Calculated properties

PBEsol+DMFT gives FeHf₅Mo₄ (space group P4/mmm, No. 123) a largest persistent d-electron local moment in the paramagnet of 0.337 Bohr magnetons, a maximum instantaneous local moment of a d shell of 1.787 Bohr magnetons and a quasiparticle mass renormalisation of 1.171.

MACE-MPA-0 (machine-learned potential) gives HfTa₃V₄ (space group Cmmm, No. 65) a frequency of the lowest Γ-point optical mode (negative values denote imaginary frequencies) of 67.07 cm^-1.

AM05 predicts that AgCa₂CuF₂S₂ (space group P-4m2, No. 115) (remark: doubtful) has a directional harmonic mean hole mass ⟨1/mh*⟩⁻¹ of 0.881 m_0.

MACE-MPA-0 (machine-learned potential) gives ordered Sn₂.₅Ge₀.₅C₂ (space group Cm, No. 8) a Hill-averaged shear modulus GH of 33.67 GPa, a modulus of elasticity (Hill average) of 90.61 GPa, a Poisson's ratio (Hill) of 0.346, a HV (empirical estimate) of 5.084 GPa, a longitudinal sound velocity vl (polycrystalline) of 4.649 km s⁻¹ and a speed of sound (shear waves, polycrystal) of 2.258 km s⁻¹.

r2SCAN0 predicts that CdGeSe₄Zn (space group I-4, No. 82) (-4.5% biaxial strain in the (001) plane) has a calculated direct gap Eg,dir of 2.726 eV.

r²SCAN gives Nb₃Ru (space group Pm-3n, No. 223) a unit-cell parameter a of 5.139 Å, a ρ of 9.292 g/cm^3 and an average distance from each atom to its closest neighbor of 2.645 Å.

HISS predicts that Co₂Nb (space group P6₃/mmc, No. 194) (-1.5% uniaxial strain along [0001]) has an electronic density of states near the Fermi level (within about 0.4 eV) of 0.376 states/eV per atom, a spin polarization ratio near the Fermi energy of 9.19 % and a highest spin moment of any atom of 2.104 Bohr magnetons.

SevenNet-l3i5 (machine-learned potential) predicts that K₃MgO₁₂P₃Zn₂ (space group C2, No. 5) has a frequency of the lowest Γ-point optical mode (negative values denote imaginary frequencies) of 33.60 cm^-1.

r²SCAN gives Mg₃Se₂SnTe₂ (space group R3m, No. 160) (-2.4% biaxial strain in the (11-20) plane) a directional harmonic mean hole mass ⟨1/mh*⟩⁻¹ of 0.466 m_0, a strain energy per atom of 9.819 meV atom⁻¹ and an average in-plane stress (σxx + σyy)/2 (tensile > 0) of -2.686 GPa.

PBEsol gives Co₃CuRu₃ (space group R3m, No. 160) a net spin moment of 0.49 μB per atom.

HSE12 gives BaN₂Si (space group I-42d, No. 122) a volume of 14.2 A^3/atom. Experimentally, BaN2Si (Cmce) has a volume of 15.09 Å³/atom (150 K, diffraction).

rev-vdW-DF2 predicts that AsCeORu (space group P4/nmm, No. 129) has an electronic density of states near the Fermi level (within about 0.2 eV) of 1.204 states/eV per atom, a spin polarization ratio near the Fermi energy of 66.88 % and a highest spin moment of any atom of 0.591 Bohr magnetons.

rev-vdW-DF2 gives Ga₂MgO₆Sn (space group P-3m1, No. 164) a ΔEf of -2.06 eV/atom.

PBEsol+SOC gives Bi₂O₆U (space group P-3m1, No. 164) (+1.5% biaxial strain in the (0001) plane) a volume of 13.9 A^3/atom.

SevenNet-0 (machine-learned potential) predicts that HgPbSTe (space group R3m, No. 160) has a frequency of the lowest Γ-point optical mode (negative values denote imaginary frequencies) of 12.88 cm^-1.

SCAN predicts that C₃Ge₂Sn₅ (space group P3m1, No. 156) (remark: doubtful: it includes the strain energy of another functional's geometry) has a ΔEf of 0.76 eV/atom.

SevenNet-l3i5 (machine-learned potential) gives SrPtAg4 (space group P-6m2) a frequency of the lowest Γ-point optical mode (negative values denote imaginary frequencies) of 25.54 cm^-1.

PET-OMAD-S (machine-learned potential) gives AlTeS (space group P21/c) a frequency of the lowest Γ-point optical mode (negative values denote imaginary frequencies) of 34.73 cm^-1.

r²SCAN gives Ag2CdSnSe3Te (space group Amm2) a volume of 29.6 A^3/atom.

PET-OMat-S (machine-learned potential) gives C₃In₃Sc (space group P6₃/mmc, No. 194) a volume of 15.8 A^3/atom.

PET-OMAD-S (machine-learned potential) predicts that BCuSSe (space group Cc, No. 9) (remark: without LO-TO splitting) has a highest Γ-point phonon frequency of 630 cm^-1.

r²SCAN predicts that N₃Y₂ (space group P-3m1, No. 164) (remark: without LO-TO splitting) has a highest Γ-point phonon frequency of 426 cm^-1.

r2SCAN+rVV10 predicts that manganese phosphorus trisulfide (MnPS₃) (space group C2/m, No. 12) has a net spin moment of 0.00 μB per atom.

PET-MAD-S 1.6+D3(BJ) (machine-learned potential) predicts that Mo3S4Se2 (space group Cm) has an incompressibility of 46 GPa.